Simulation summary

When TaNO (C2/m) is measured, the smallest direct gap is 2.59 eV (powder, optical). Within SCAN+rVV10, TaNO in C2/m is found to have a computed minimum vertical band gap of 2.805 eV.
magnesium cyanamide in No. 166 was studied in B3PW91, where its computed minimum vertical band gap equals 2.516 eV.
CsInS2 in I-4m2 was studied in DD-r2SCANH, where its computed minimum vertical band gap equals 3.458 eV.
Rb$_{2}$AuH$_{5}$ in No. 107 was studied in GW (G₀W₀@r2SCAN), where its computed minimum vertical band gap equals 3.766 eV.